{"compound": "thallium nickel tin oxide (TlNiSnO4)", "space_group": "P-3m1, No. 164", "method": "r²SCAN", "highest spin moment of any atom [μ_B]": 1.660}
{"compound": "scheelite-type AgTcO4", "method": "r²SCAN", "cell volume per atom [Å^3/atom]": 14, "experiment": "volume = 13.84 Å³/atom (100 K, diffraction)"}
{"compound": "β-NiZn", "space_group": "Pm-3m", "system": "-3.6% uniaxial strain along [001], other dimensions held", "method": "PBE", "lowest optical-branch frequency at the BZ center (negative for an imaginary mode) [cm^-1]": 248.8}
{"compound": "rhombohedral Al4C3", "space_group": "R-3m", "system": "-1.5% biaxial strain in the (0001) plane", "method": "PBEsol", "lattice parameter a [angstrom]": 3.289, "cell length c [angstrom]": 25.10, "mass per unit volume [g/cm³]": 3.051, "mean nearest-neighbor separation [angstrom]": 1.955, "shortest bond length from Al to its first coordination sphere [angstrom]": 1.920, "longest center-to-vertex distance in the Al coordination polyhedron [angstrom]": 2.184, "experiment": "unstrained Al4C3 (D7_1, R-3m): a = 3.329, c = 24.933 Å; unstrained Al4C3 (hexagonal, R-3m): density = 2.99 g/cm³"}